Computed values

We ran GW (G0W0@r2SCAN) on Ga2Te5 in Cmc21 and found that its calculated band gap is 1.4 eV. When Ga2Te5 (I4/m) is measured, the smallest direct gap is 1.36 eV (film, optical absorption corrected for scattering). When ZrNbSiGe in Pmmm (biaxially strained by +0.5% in the (100) plane) is calculated with r2SCAN meta-GGA, the longest distance from Si to its first shell of neighbours is 2.684 Å and the strain normal to the (100) plane is -0.403 %. We ran optB88-vdW on CuMoO4 in Cmcm (ε = +2.4% along [100], all other strain components zero) and found that its largest spin moment on one atom is 0.582 μB. When cubic NiP2 in Pa-3 is calculated with DFT (PBEsol), the formation energy is -0.5 eV per atom. Experiment gives NiP2 (C2/c) a formation enthalpy of -40 kcal/mol (298 K). We ran GFN1-xTB (tight binding) on ST12 Ge and found that its calculated band gap is 0.5 eV. We ran HSE06 hybrid DFT on Pb7S5Se2 in C2/m (biaxially strained by -1.5% in the (001) plane) and found that its calculated band gap is 0.6 eV. When RbInI4O12 in C2 (biaxially strained by +0.5% in the (001) plane) is calculated with HSE06 hybrid DFT, the calculated band gap is 4.5 eV. When Cs2Li2NiPdSe4 in Pmm2 is calculated with r2SCAN+rVV10, the volume is 29 Å³ per atom. We ran GW (G0W0@PBEsol) on InGaSSe in Pmn21 and found that its calculated band gap is 2.2 eV. We ran r2SCAN+rVV10 on body-centered cubic Sr (biaxially strained by -0.75% in the (111) plane) and found that its volume is 54 Å³ per atom. When unstrained Sr (Fm-3m) is measured, the volume is 56.32 Å³/atom (diffraction). When BaAlInPo4 in I222 is calculated with DFT (PBEsol), the onset of strong absorption (10 per μm) is 1.537 eV, the reflectance at 589 nm is 38.27 %, the refractive index at 589 nm is 3.456, the extinction coefficient at 589 nm is 1.594, the refractive index at 193 nm is 1.042 and the extinction coefficient at 193 nm is 2.050. When Ni3PtAu2Cu9 in Cm is calculated with EAM (force field), the shear modulus (Hill average) is 33.04 GPa, the Young's modulus (Hill average) is 91.32 GPa, the Poisson's ratio (Hill average) is 0.382, the longitudinal speed of sound in a polycrystal is 3.855 km/s, the transverse speed of sound in a polycrystal is 1.683 km/s and the elastic Debye temperature is 242.6 K. When Be2Sn2P3As in C2 is calculated with r2SCAN meta-GGA, the bulk modulus is 76 GPa. We ran r2SCAN meta-GGA on InAl4NAs4 in R3m (on the lattice of InAl4NP4) and found that its calculated band gap is 0.0 eV. We ran r2SCAN meta-GGA on SrCaMg2Zn2Ge4 in C222 (-1% uniaxial strain along [001]) and found that its longest distance from Ca to its first shell of neighbours is 3.528 Å and its mean transverse strain is 0.304 %. We ran LAK on GaSbO4 in P2/c and found that its volume is 11 Å³ per atom.